Calculated properties

Task: estimate the r2SCAN result for CaCo2O6 (P-31m, no. 162) (+0.75% uniaxial strain along [11-20]).
Answer: average volume per atom 11.2 A^3/atom

Task: estimate the r2SCAN result for NaZnSb (F-43m, no. 216).
Answer: average volume per atom 24.7 A^3/atom
Measurements on NaZnSb (P4/nmm) find a volume of 24.61 Å³/atom (diffraction).

Q: What does r2SCAN give for Al2HfO5 (Cmcm, no. 63)?
A: The average volume per atom is 11.0 A^3/atom.

Task: estimate the optB88-vdW result for Sr5Se4Te (Immm).
Answer: average volume per atom 32.0 A^3/atom

Task: estimate the HSE06 result for IrSi2 (Cmce, no. 64).
Answer: average volume per atom 14.5 A^3/atom

Task: estimate the r²SCAN+D3(BJ) result for WMoS2Se2 (P-6m2, no. 187).
Answer: average volume per atom 19.2 A^3/atom

Task: estimate the LDA result for SnPb5Se6 (P-31m, no. 162).
Answer: average volume per atom 27.7 A^3/atom

Task: estimate the HSE06 result for CdMgPt2Al (I-4m2, no. 119).
Answer: average volume per atom 18.1 A^3/atom

Q: What does HSE06 give for PbLa2SnO6 (R3, no. 146)?
A: The average volume per atom is 16.3 A^3/atom.

Task: estimate the PBEsol result for cubic diamond (C) (-1.2% biaxial strain in the (110) plane).
Answer: average volume per atom 5.5 A^3/atom
When unstrained C (Fd-3m) is measured, the volume is 5.67 Å³/atom (323 K, diffraction).

Task: estimate the MS-B86bl result for Pb2BiSbSe5 (Cm, no. 8).
Answer: average volume per atom 31.1 A^3/atom

Task: estimate the PBEsol result for wurtzite MgTe.
Answer: average volume per atom 33.4 A^3/atom
Experimentally, MgTe (P63mc) has a volume of 32.42 Å³/atom (diffraction).

Task: estimate the vdW-DF3-opt2 result for HfPt2Se5Te (P3m1, no. 156) (-1.6% biaxial strain in the (0001) plane).
Answer: average volume per atom 22.9 A^3/atom

Q: What does MEAM (force field) give for MnFe (P-6m2)?
A: The average volume per atom is 12.0 A^3/atom.

Task: estimate the BEEF-vdW result for MoIrAl (Imma).
Answer: average volume per atom 15.0 A^3/atom

Q: What does LDA give for Li3Pb (Fm-3m, no. 225) (at 3 GPa)?
A: The average volume per atom is 15.7 A^3/atom.
Measurements on Li3Pb (Fm-3m) at ambient pressure find a volume of 18.69 Å³/atom (diffraction).

Task: estimate the LDA result for PbSnSSe (Pmm2, no. 25).
Answer: average volume per atom 25.6 A^3/atom

Q: What does r2SCAN give for Nb2Ni3 (Immm, no. 71)?
A: The average volume per atom is 13.3 A^3/atom.

Q: What does vdW-DF-C09 give for AgBrCl (P21/m, no. 11) (+1% uniaxial strain along [010])?
A: The average volume per atom is 24.6 A^3/atom.

Task: estimate the HSE06+D3(BJ) result for Sn3SeS5 (R3, no. 146).
Answer: average volume per atom 22.3 A^3/atom

Q: What does HSE06 give for K2AgSbO4 (I-4) (+2% biaxial strain in the (001) plane)?
A: The average volume per atom is 18.9 A^3/atom.

Q: What does AM05 give for BaZnAsH (P3m1, no. 156)?
A: The average volume per atom is 20.3 A^3/atom.

Task: estimate the vdW-DF3-opt2 result for In8P7As (F-43m, no. 216).
Answer: average volume per atom 26.2 A^3/atom

Task: estimate the HISS result for Co4CuAgAl2 (Cmmm) (+1.5% biaxial strain in the (001) plane) (remark: doubtful: the run may have ended in a false, metastable or unconverged electronic or spin state).
Answer: average volume per atom 13.3 A^3/atom

Task: estimate the SCAN+rVV10 result for Mg2ZnO3 (I4/mmm, no. 139) (at 8 GPa).
Answer: average volume per atom 9.0 A^3/atom

Q: What does r²SCAN+rVV10 give for AuTlBr4 (C2/m, no. 12) (-0.75% biaxial strain in the (010) plane)?
A: The average volume per atom is 32.1 A^3/atom.

Task: estimate the HSE06 result for Cd2PbS2Te (P3m1, no. 156).
Answer: average volume per atom 32.1 A^3/atom

Task: estimate the PBEsol result for HgBe4S5 (I-4m2, no. 119).
Answer: average volume per atom 16.0 A^3/atom

Q: What does PBEsol give for Na2Mg2Si2O7 (P-31m, no. 162)?
A: The average volume per atom is 10.8 A^3/atom.

Task: estimate the MACE-MPA-0 (machine-learned potential) result for cubic Laves phase LaIr2.
Answer: average volume per atom 19.4 A^3/atom
When it is measured, the volume is 18.92 Å³/atom (diffraction).

Task: estimate the MACE-MPA-0 (machine-learned potential) result for SrPb2SnTe4 (P4/mmm, no. 123).
Answer: average volume per atom 35.5 A^3/atom

Task: estimate the PET-MAD-S 1.6 (machine-learned potential) result for Rh3Ga (P63/mmc).
Answer: average volume per atom 13.8 A^3/atom